First-principles data

With LDA, we obtain for 1T-NiTe2 (P-3m1) (remark: doubtful: it includes the strain energy of another functional's geometry) a ΔHf of -0.2 eV per atom. In the lab, NiTe2 (P-3m1) shows a formation enthalpy of -21 kcal/mol (298 K).
Calculations on a neutral zirconium interstitial in zirconium(IV) sulfide (P21/c) (S-rich case, periodic cell with 24 atoms) with GGA-PBEsol yield a formation enthalpy of 3.3 eV.
With GGA-PBE, we obtain for a (110)-oriented surface of Cs2F6InSc (Fm-3m) (13.4 Å thick layer) a calculated band gap Eg of 3.7 eV.
With r²SCAN+rVV10, we obtain for a neutral tellurium vacancy defect in Mo2S3Te (P3m1) (periodic cell with 24 atoms) a mean outward NN displacement Δr around the defect of -0.067 Å and a max. displacement of host atoms of 0.089 Å.
With GGA-PBE, we obtain for a neutral lead antisite on the platinum site (site 3 of 4) in HgPbPt10Si2 (Pmmm) (periodic cell with 28 atoms) an average DOS within approximately ±0.4 eV of the Fermi level of 0.291 states/eV per atom.
With GGA-PBEsol, we obtain for NiWO4 (P2/c) a minimum interatomic distance of 1.811 Å.
With rVV10, we obtain for Ge2LaPd2 (I4/mmm) an average DOS within approximately ±0.4 eV of the Fermi level of 0.588 states/eV per atom.
Calculations on FeSi-type osmium monosilicide with HSEsol yield a calculated smallest valence-to-conduction band gap at the same k-point of 1.204 eV. In the lab, it shows a band gap of 0.34 eV (direct).
Calculations on a (001)-cut slab of gallium(III) nitride (≈8 Å thick, Ga → Ti substitution at the outermost Ga sites) with GGA-PBE yield an average DOS within approximately ±0.2 eV of the Fermi level of 0.410 states/eV per atom.
With RPBE+D3, we obtain for a (001)-cut slab of indium(I) iodide (≈12 Å thick, In → Tl substitution at the outermost In sites) an electron affinity χ of 3.1 eV.
Calculations on I6LaY (R3) with PBE+D3(BJ) yield a bulk modulus B of 10 GPa.
Calculations on Ga2TeSe (Cm) with PBE+D3(BJ) yield an electron band mass of 0.23 m0.
With LDA, we obtain for Cd2Hg2MgSe8Zn3 (Cm) (remark: doubtful: it includes the strain energy of another functional's geometry) a ΔHf of -0.5 eV per atom.
Calculations on a neutral germanium vacancy defect (site 5 of 5) in Ge5Sn (P3m1) (periodic cell with 24 atoms) with LAK yield an average DOS within approximately ±0.4 eV of the Fermi level of 0.189 states/eV per atom.
Calculations on a neutral Si vacancy (site 2 of 2) in Be4HfTi3Si4 (P2/m) (24-atom cell) with PW91 yield an average DOS within approximately ±0.4 eV of the Fermi level of 0.431 states/eV per atom.
With GGA-PBEsol, we obtain for a (11-20)-oriented surface of AlAuTe2 (R3m) (4.5 Å thick layer) an electron affinity χ of 3.5 eV.
With GGA-PBE, we obtain for the (100) surface of LiBeAs (P4/nmm) (11.3 Å film) a surface energy per unit area of 0.6 J m⁻².
Calculations on S6SeSn2TaTeV (P3m1) with PET-OMat-S (machine-learned potential) (remark: doubtful: it includes the strain energy of another functional's geometry) yield a ΔHf of -0.5 eV per atom.
Calculations on a (001)-oriented surface of karrooite (magnesium dititanate) (10.0 Å thick layer) with PBEsol+U yield an ionization potential of 5.8 eV.
Calculations on As2Ga3P (Imm2) with HSE06@PBE yield a calculated smallest valence-to-conduction band gap at the same k-point of 1.723 eV.
Calculations on a neutral Zn vacancy (site 3 of 3) in HgZn3S4 (Pm) (under +2% of biaxial strain in the (010) plane ({11-20} on the underlying hexagonal axes), 32-atom cell) with GGA-PBEsol yield a mean outward NN displacement Δr around the defect of -0.013 Å and a max. displacement of host atoms of 0.165 Å.
With HSE03, we obtain for a (11-20)-oriented surface of AlAs2In4P3 (R3m) (4.2 Å thick layer) a calculated smallest valence-to-conduction band gap at the same k-point of 2.454 eV.
With GGA-PBE, we obtain for tin substituting for titanium (site 2 of 2) in HfN4Ti3 (R-3m) (1 in every 12 substituted) an average DOS within approximately ±0.4 eV of the Fermi level of 0.426 states/eV per atom.
With GGA-PBE, we obtain for cesium triiodide (Pnma) a lattice parameter a of 11.26 Å, a lattice parameter b of 7.238 Å, a c-axis length of 10.49 Å, a calculated density of 3.992 g/cm³, an average nearest-neighbor distance ⟨dNN⟩ of 3.194 Å and a minimum interatomic distance of 2.905 Å. Experiment gives CsI3 (Pnma) a = 11.09, b = 6.86, c = 9.98 Å (diffraction, on the paper's own axes) and a density of 4.47 g/cm³.